DFT results

We ran MACE-MPA-0 (machine-learned potential) on Na2O4SbY (P2/m) and found that its Voigt–Reuss–Hill shear modulus is 40.85 GPa, its Young's modulus E in the Hill approximation is 103.6 GPa, its Poisson's ratio from the Hill-averaged bulk and shear moduli is 0.268, its longitudinal acoustic velocity (polycrystalline average) is 5.306 km/s, its transverse sound velocity vt of the polycrystalline aggregate is 2.988 km/s and its Debye temperature from elastic constants is 405.4 K.
When the barium bismuth oxide Ba2Bi2O5 (P2_1/c) (+1.5% strain along the [010] axis, no transverse cell relaxation) is calculated with r2SCAN, the calculated E_gap is 2.33 eV.
When the strontium scandium indium telluride Sr2ScInTe4 (P2/m) is calculated with PET-OMat-S (machine-learned potential), the Voigt–Reuss–Hill shear modulus is 20.74 GPa, the Young's modulus E in the Hill approximation is 51.28 GPa, the Poisson's ratio from the Hill-averaged bulk and shear moduli is 0.236, the longitudinal acoustic velocity (polycrystalline average) is 3.415 km/s, the transverse sound velocity vt of the polycrystalline aggregate is 2.006 km/s and the Debye temperature from elastic constants is 204.2 K.
When Fe3GeO4 (I-42m) (at 6 GPa) is calculated with OFR2 (remark: not the ground state), the magnetic moment is 1.50 Bohr magnetons per atom.
We ran PBEsol on UPtIn intermetallic (P-62m) ((10-10) biaxial strain, ε = +4.5%) and found that its DOS within ~0.2 eV of EF is 2.210 states/eV per atom, its spin polarisation near the Fermi level is 72.71 %, its maximum local spin moment is 1.998 μB, its E(ε) − E(0) is 38.13 meV/atom and its direction-averaged in-plane stress σip (positive for tension) is 5.700 GPa.
We ran MACE-MPA-0 (machine-learned potential) on HfMnGa (I4mm) (remark: doubtful: it relaxed to a cell whose proportions differ from the given one's by over 8%) and found that its C44 is 61.25 GPa, its Poisson's ratio from the Hill-averaged bulk and shear moduli is 0.266, its longitudinal acoustic velocity (polycrystalline average) is 3.640 km/s, its transverse sound velocity vt of the polycrystalline aggregate is 2.054 km/s and its Debye temperature from elastic constants is 268.4 K.
When Au4ScSr2YZn4 (C2/m) is calculated with HISS, the volume per atom is 22.7 Å3/atom.
We ran PBEsol on MoNi7 intermetallic (Fm-3m) ((001) biaxial strain, ε = -1.5%) and found that its volume per atom is 10.8 Å3/atom.
Experiment gives Mn3N2 (I4/mmm) an ordered moment of 3.4 μB (for Mn, 11 K, neutron powder diffraction). When eta-manganese(II) nitride (spin-polarized, FM) is calculated with AM05 (remark: doubtful: the result may owe much to the strain of another method's geometry), the maximum local spin moment is 2.947 μB.
We ran LDA on stannite copper zinc tin sulfide (uniaxially strained by +1.5% along [110]) and found that its E(ε) − E(0) is 1.203 meV/atom and its stress along the uniaxial loading direction (positive for tension) is 1.338 GPa.
When RuAl4Ni5 (P3m1) is calculated with PET-OMat-S (machine-learned potential), the minimum optical phonon frequency ω_min at the Γ point (imaginary modes negative) is 31.89 cm^-1.
We ran PBEsol on BaNiCu2 intermetallic (R3m) ((0001) biaxial strain, ε = +2%) and found that its DOS within ~0.2 eV of EF is 0.560 states/eV per atom, its mean magnitude of the group velocity on the Fermi surface is 4.953 10⁵ m/s, its E(ε) − E(0) is 8.783 meV/atom and its direction-averaged in-plane stress σip (positive for tension) is 3.546 GPa.